{"compound": "wurtzite GaN", "space_group": "P63mc", "system": "-1.2% uniaxial strain along [1-100]", "experiment": "unstrained GaN (P63mc): density 6.1 g/cm³ (298 K); unstrained GaN (wurtzite, P63mc): a = 3.189, c = 5.186 Å (quoted experimental value)", "method": "GGA-PBEsol", "lattice constant a [Å]": 3.156, "lattice constant c [Å]": 5.193, "density [g/cm³]": 6.159, "mean distance to the nearest neighbour [Å]": 1.937, "shortest distance from Ga to its first shell of neighbours [Å]": 1.937, "longest distance from Ga to its first shell of neighbours [Å]": 1.951}
{"compound": "Cu2AlBC2", "space_group": "P-6m2", "method": "MACE-MPA-0 (machine-learned potential)", "lowest optical phonon at the zone centre (negative if imaginary) [cm⁻¹]": -375.3}
{"compound": "Ba2SrSn3O9", "space_group": "Cmmm", "method": "RPBE", "calculated smallest direct gap [eV]": 0.958}
{"compound": "GeHf2O6", "space_group": "C222", "method": "MACE-MPA-0 (machine-learned potential)", "volume [Å³/atom]": 22.2}
{"compound": "antiperovskite Co3InN", "system": "nonmagnetic calculation", "method": "GGA-PBE", "remark": "doubtful: it includes the strain energy of another functional's geometry", "energy relative to the ferromagnetic start [meV per Co atom]": 66.55}
{"compound": "ordered Hg0.875Zn0.125Se0.375Te0.625", "space_group": "R3m", "system": "biaxial ε_∥ = +2.25%, (0001) plane", "method": "Stillinger-Weber (force field)", "energy relative to the unstrained cell [meV/atom]": 7.435, "mean in-plane stress, positive in tension [GPa]": 1.692}
{"compound": "Nb3Mo5N8", "space_group": "Cm", "system": "uniaxial strain ε = +1.6% along [100]", "method": "GGA-PBE", "remark": "doubtful: the differences between the cells may be largely numerical noise or rounding", "density of states within about 0.4 eV of the Fermi level [states/eV per atom]": 0.452}
{"compound": "ZrSiO4", "space_group": "P2/c", "experiment": "ZrSiO4 (I41/amd): band gap 7.1 eV (estimate from synchrotron-excited luminescence spectra)", "method": "GGA-PBEsol", "calculated band gap [eV]": 3.44}
{"compound": "In3AlO6", "space_group": "R3", "method": "GGA-PBEsol", "hole mass (harmonic mean over directions) [m_e]": 2.850}
{"compound": "ordered Hf0.5Zr0.5", "space_group": "Cmmm", "method": "GGA-PBE", "volume [Å³/atom]": 22.6}
{"compound": "SrHfBi2Sb4", "space_group": "P4/mmm", "system": "biaxial ε_∥ = +2%, (001) plane", "method": "r²SCAN", "remark": "doubtful: it includes the strain energy of another functional's geometry", "energy relative to the unstrained cell [meV/atom]": -3.578}
{"compound": "Al4Sb3Bi", "space_group": "Cm", "method": "PET-OMat-S (machine-learned potential)", "lowest optical phonon at the zone centre (negative if imaginary) [cm⁻¹]": 37.51}
{"compound": "Lu2Bi2AsCl", "space_group": "P3m1", "system": "under 3 GPa pressure", "method": "r²SCAN+D3(BJ)", "density of states within about 0.4 eV of the Fermi level [states/eV per atom]": 0.582}
{"compound": "CuTe2I", "space_group": "P21/c", "experiment": "volume 30.99 Å³/atom (diffraction)", "method": "PET-OMAD-S+D3(BJ) (machine-learned potential)", "remark": "doubtful: it relaxed to a cell whose proportions differ from the given one's by over 8%", "volume [Å³/atom]": 26.5}
{"compound": "ordered AlP0.8As0.2", "space_group": "Imm2", "system": "uniaxial strain ε = -3% along [100]", "method": "r²SCAN", "volume [Å³/atom]": 20.7}
{"compound": "C5Si7", "space_group": "Cm", "method": "GFN1-xTB (tight binding)", "shear modulus (Hill average) [GPa]": 46.35, "Young's modulus (Hill average) [GPa]": 123.1, "Poisson's ratio (Hill average)": 0.328, "longitudinal speed of sound in a polycrystal [km/s]": 8.304, "transverse speed of sound in a polycrystal [km/s]": 4.206, "elastic Debye temperature [K]": 588.7}
{"compound": "LiAlSe2", "space_group": "Pna21", "method": "r²SCAN", "formation energy [eV/atom]": -1.28}
{"compound": "GeHf5N8", "space_group": "R-3m", "method": "PET-MAD-S 1.6 (machine-learned potential)", "bulk modulus [GPa]": 221}
{"compound": "KF", "space_group": "Fm-3m", "system": "at 12 GPa", "experiment": "KF (Fm-3m) at ambient pressure: volume 19.11 Å³/atom (diffraction)", "method": "r²SCAN", "volume [Å³/atom]": 15.4}
{"compound": "In2AlAsSb2", "space_group": "Imm2", "system": "biaxial ε_∥ = -3%, (001) plane", "method": "GGA-PBE", "lowest optical phonon at the zone centre (negative if imaginary) [cm⁻¹]": 34.59}
{"compound": "HfNbTi2O8", "space_group": "Cm", "system": "biaxial ε_∥ = +0.8%, (100) plane", "method": "SevenNet-l3i5 (machine-learned potential)", "energy relative to the unstrained cell [meV/atom]": 1.178, "mean in-plane stress, positive in tension [GPa]": 1.769}
{"compound": "TiCrN2", "space_group": "R-3m", "system": "under 6 GPa pressure", "method": "GGA-PBEsol", "magnetic moment [μB/atom]": 0.50}
{"compound": "InAl2Bi3", "space_group": "P3m1", "method": "BLYP+D3", "remark": "doubtful", "elastic constant C13 [GPa]": 19.71, "elastic constant C33 [GPa]": 77.60, "elastic constant C44 [GPa]": 17.77}
{"compound": "HfVSiGe", "space_group": "Pmm2", "system": "biaxial ε_∥ = +3.6%, (001) plane", "method": "PET-MAD-S 1.6 (machine-learned potential)", "remark": "doubtful: it relaxed to a cell whose proportions differ from the given one's by over 8%", "volume [Å³/atom]": 16.5}